InGa3Se3S [P3m1], under biaxial strain of +1% in the (0001) plane / HSE06@PBE / calculated direct gap E_g,dir 1.175 eV
soda niter (NaNO3), under biaxial strain of -0.75% in the (0001) plane / DFT (PBE) / E_strain 0.435 meV atom⁻¹ / mean in-plane stress σ_∥ (positive = tensile) -0.454 GPa
Pt3Fe [P4/mmm] / LDA (VWN) / magnetic moment 0.00 μB/atom; vs measured: Fe0.25Pt0.75 (alloy, Fm-3m): saturation moment per atom 0.94 μB (4.2 K, magnetization)
BiSbTe3 [P2/m], uniaxial [010] strain of +3%, laterally clamped / PBE+D3 / calculated band gap 0.22 eV
Sc4CuAgAl2 [P4/mmm], -1% biaxial strain in the (001) plane / DFT-LDA / density of electronic states g(E) within roughly 0.2 eV on either side of the Fermi level 0.874 states/eV per atom / E_strain 0.894 meV atom⁻¹ / mean in-plane stress σ_∥ (positive = tensile) -0.776 GPa
FePSe3 [R-3] / DFT-LDA (remark: doubtful) / density of electronic states g(E) within roughly 0.2 eV on either side of the Fermi level 0.582 states/eV per atom
HfTi4N5 [Immm] / DFT (PBE) / maximum first-shell bond length around nitrogen 2.209 angstrom
beta-Si3N4, initialized in the P63 phase / r2SCAN meta-GGA / lowest zone-center optical phonon frequency (negative if imaginary) 185.2 cm^-1 / mean high-frequency relative permittivity 4.004; vs measured: electronic permittivity 4
GeScSbSe2Te2 [I-4m2], -1.2% uniaxial strain along [001] / r2SCAN meta-GGA / avg. transverse strain ε_T 0.102 %
In4Se3S [P3m1] / PBE+D3(BJ) (remark: without LO-TO splitting) / maximum zone-center phonon frequency (no LO-TO splitting) 260 cm^-1
ScSbTe3, 2D sheet / PBEsol+SOC (remark: doubtful) / IP 4.38 eV
Co2B [I4/mcm], under biaxial strain of -1.5% in the (001) plane / DFT (PBE) / density of electronic states g(E) within roughly 0.2 eV on either side of the Fermi level 0.925 states/eV per atom / spin polarisation of the electronic states near the Fermi level -46.45 % / largest on-site spin moment 1.041 μB / E_strain 5.386 meV atom⁻¹ / mean in-plane stress σ_∥ (positive = tensile) -7.095 GPa; vs measured: unstrained Co2B (I4/mcm): ordered moment 0.764 μB (for Co, saturation magnetization)